First-principles data

Bi2Te3 on GeH / r2SCAN+rVV10 with HSE06 band edges (remark: unreliable, as it has next to no gap; this method failed a lab check: barrier for holes) / hole barrier from the lower sheet into the upper: 0.415 eV
hexagonal Mn₄GaSiC₂ in #187 / r2SCAN+SOC / magnetic anisotropy constant: -0.27 MJ/m³ / magnetic anisotropy energy: -0.037 meV per magnetic atom
monoclinic Ba₄Rh in #10 / r2SCAN+rVV10 / resistivity times mean free path along worst axis: 35.5 ×10⁻¹⁶ Ω m² / spin polarisation of current: -9 %
hexagonal PaPtCu in #194 / r²SCAN / field gradient Vzz (Pt): 48.4 ×10²¹ V/m² / field gradient's asymmetry (Pt): 0.00
AgInW2O8 in P2/c / GW (G0W0@r2SCAN) / calculated band gap: 4.04 eV [experiment: AgInW2O8 (P2/c): band gap = 3.12 eV (nanostructure, UV-vis diffuse reflectance)]
triclinic PaSe₄Br₆ in #2 / r2SCAN+rVV10 shifted to the HSE06 gap / calculated onset above band gap: 0.06 eV / onset of direct absorption at 10 per μm: 1.27 eV / direct absorption at 589 nm: 0.22 per μm / efficiency of an ideal solar cell 0.5 μm thick by direct absorption: 19.8 %
rhombohedral TaV₃Ru₄ in #166 / r2SCAN+SOC / magnetic anisotropy constant: -0.11 MJ/m³ / magnetic anisotropy energy: -0.026 meV per magnetic atom
orthorhombic ZnAlON in #26, S(N), in equilibrium with the host's decomposition products / r2SCAN with HSE06 band edges / formation energy with Fermi level at valence band top (charge +1): 0.24 eV
NiIr4ZnGa2 in P4/mmm / r2SCAN+SOC / magnetic anisotropy constant: 0.36 MJ/m³ / magnetic anisotropy energy: 0.24 meV per magnetic atom
tetragonal Sr₅BiAs₂ in #140 / r2SCAN+rVV10 / energy above hull: 0.0 meV/atom / cohesive energy: 3.55 eV/atom / formation energy with spin-orbit coupling: -1.246 eV/atom
tetragonal BaGe₃ in #139 / r²SCAN / daylight through a 10 nm film: 23 %
hexagonal WMoMn₂P₄ in #187 / r2SCAN+SOC / orbital moments (spins along c, Mn): 0.066 μB / orbital moments (spins along a, Mn): 0.032 μB